Computed values

HSE06+D3 run on MgSbSe₂Cl (space group P2₁/m, no. 11) finished: ΔH_f = -1.0 eV/atom
HSE06+D3 run on CuAsTe2 (space group Pnma) finished: theoretical band-gap energy = 0.9 eV
r2SCAN+rVV10 run on LaSb₃Te₆ (space group R3m, no. 160), (101̄7) face finished: surface energy = 0.5 J m⁻²
DFT (r2SCAN) run on mitrofanovite Pt3Te4 (space group R-3m) finished: current spin polarisation (positive for majority spin) = 0.00 %, smallest unscreened plasma frequency for any polarisation direction = 3.36 eV, maximum plasma frequency over all directions = 5.31 eV, resistivity–mean free path product = 18.5 10⁻¹⁶ Ω m², resistivity × electron MFP, best axis = 14.8 10⁻¹⁶ Ω m², resistivity–mean free path product along the least favorable axis = 36.2 10⁻¹⁶ Ω m²
phonons at Γ and the response to a field (r2SCAN+rVV10) run on TiCdCu₂Te₄ (space group P4̄2m, no. 111), temperature: 600, bands: hse06, carriers: holes, doping: 19 finished: static dielectric constant ε_s (AMSET input) = 12.3, effective polar phonon frequency in energy units = 11 meV
r2SCAN+U run on TiMgTeO₆ (space group P4₂nm, no. 102), temperature: 300 finished: r²SCAN+U Boltzmann transport lattice thermal conductivity κ_lat along [001] at 300 K = 14.19 W/(m·K)
r2SCAN+rVV10, for the best-conducting or the mean polarisation run on SnScS₂ (space group R3̄m, no. 166) finished: photon energy at which the imaginary part of the interband dielectric function reaches 1 (highest-conductivity polarization or polarization average) = 0.31 eV
DFT (r2SCAN) run on ScNb5Cu3 (space group P4/nmm) finished: volume per atom = 16 A^3/atom
r2SCAN+U run on ULi₃F₆ (space group Cmcm, no. 63) (remark: the magnetic order is undecided) finished: maximum atomic magnetic moment μ_max = 2.56 μB, saturation magnetization = 0.33 T, energy change from FM to the most stable non-FM ordering = 0.0 meV per magnetic atom
HSE06 with spin-orbit coupling where it matters run on KZn4As2P (space group P4/mmm) finished: conduction-band effective mass = 0.25 m0
DFT (r2SCAN) run on Y2BiGaO5 (space group P-6m2) finished: absolute reflectance anisotropy between polarizations at 633 nm = 2 points, imaginary part of the interband dielectric function averaged over 800–2500 nm = 0.0, spectrally averaged (700–1350 nm) volume-normalised absorption of a small nanosphere in water = 23.1 μm² per μm³, spectrally averaged (400–700 nm) volume-normalised absorption of a small nanosphere in water = 23.8 μm² per μm³
r2SCAN+rVV10 run on Bi₂O₅Te (space group C2/c, no. 15) finished: volume per atom = 16 A^3/atom [experimental value: Bi2O5Te (Aem2): volume 16.48 Å³/atom (diffraction)]
DFT (PBEsol) run on Al₃IrNb₂ (space group P6₃/mmc, no. 194) finished: shear modulus = 105 GPa, modulus of elasticity = 265 GPa
DFT (r2SCAN) run on C₈F (space group P6̄m2, no. 187) finished: mass density = 2.10 g/cc, energy relative to competing phases = 219 meV per atom, crystal binding energy relative to isolated atoms = 6.93 eV/atom, density of states at the Fermi level = 0.13 per eV per atom
r2SCAN, for the best-conducting or the mean polarisation run on GaZnLi (space group P6₃/mmc, no. 194) finished: energy of the first plasmon for the polarisation of highest conductivity or averaged over polarisations = 12.82 eV
r2SCAN+U run on Mg4VO5 (space group R-3m), temperature: 300 finished: r2SCAN+U BTE 4ph share of heat-carrying phonon scattering at T = 300 K = 11.2 %, MFP above which phonons contribute half of κ_L at 300 K from the Boltzmann transport equation with r²SCAN+U = 22.5 nm, Δκ_lat/κ_lat on full isotopic enrichment of every element (r2SCAN+U, 300 K) = 9.2 %